We ran r2SCAN+D4 on AgNO$_3$·H$_2$O (C2) and found that its cell volume per atom is 10.8 Å^3/atom.

When Bi$_2$PoTe$_2$ (P$\bar{3}$m1) is calculated with r2SCAN+D4, the density is 7.95 g/cm3 and the energy relative to the most stable decomposition products is 32 meV atom⁻¹.

When LiMgCdIn (R$\bar{3}$m) is calculated with r2SCAN, the cell volume per atom is 21.3 Å^3/atom.

When PtGeTe (Pca2$_1$) is calculated with r2SCAN+rVV10, the largest principal effective mass of holes is 0.45 mₑ, the energy separation to the next band at the valence band maximum is 0.73 eV, the smallest splitting between the lowest and next conduction bands near the conduction band minimum is 0.18 eV, the minimum splitting between the top two valence bands near the VBM is 0.43 eV and the highest conduction- or valence-band effective mass m* in any direction is 0.80 mₑ.

When Nb$_4$TcSb (P3m1) is calculated with PBEsol, the density is 9.46 g/cm3 and the DOS(E$_F$) is 0.69 per eV per atom.

We ran HSE06 on Rb$_2$Be$_2$Si$_2$O$_7$ (Pnn2) and found that its calculated bandgap energy is 6.23 eV.

When SrMg$_2$Ag$_2$ (I4/mmm) is calculated with r2SCAN, the cell volume per atom is 24.9 Å^3/atom.

We ran HSE06 on AgBiOSe (P4/nmm) and found that its calculated bandgap energy is 1.08 eV. As measured, it has a band gap of 0.96 eV (powder, optical characterization).

When TlSrPOS3 (Pnma) is calculated with r2SCAN, the density is 3.89 g/cm3, the energy relative to the most stable decomposition products is 80 meV atom⁻¹ and the cohesive energy per atom is 4.12 eV atom⁻¹.

We ran HSE06 on BaCN$_2$ (barium cyanamide) (Pnma) and found that its calculated bandgap energy is 4.52 eV.

When KIn$_2$S$_3$ (P$\bar{3}$m1) is calculated with r2SCAN+rVV10, the formation energy is -0.95 eV atom⁻¹.

When Ag$_2$GeWO$_6$ (R3) is calculated with r2SCAN, the density is 7.44 g/cm3, the energy relative to the most stable decomposition products is 65 meV atom⁻¹ and the cohesive energy per atom is 4.93 eV atom⁻¹.

We ran r2SCAN on Ca$_4$Ti$_3$O$_{10}$ (Pbca) and found that its density is 3.88 g/cm3, its energy relative to the most stable decomposition products is 7 meV atom⁻¹ and its cohesive energy per atom is 6.40 eV atom⁻¹.

When Cs$_2$Zn(N$_3$)$_4$ (I$\bar{4}$2m) is calculated with r2SCAN, the density is 2.57 g/cm3 and the cohesive energy per atom is 3.94 eV atom⁻¹.

When KAu$_3$Te$_2$ (C2/m) is calculated with r2SCAN, the magnetic moment is 0.00 μ_B/atom.

We ran PBEsol on SrPb$_5$Sn$_2$ (I4/mmm) (wavelength: 532, thickness: 10) and found that its lowest plasma energy ħω_p over all polarisations is 4.89 eV, its R at 532 nm is 81 %, its plasmonic quality factor −ε$_1$/ε$_2$ at 532 nm is 1.63, its CIELAB lightness is 92, its a* is -3 and its CIE 1976 colour parameter b* is 2.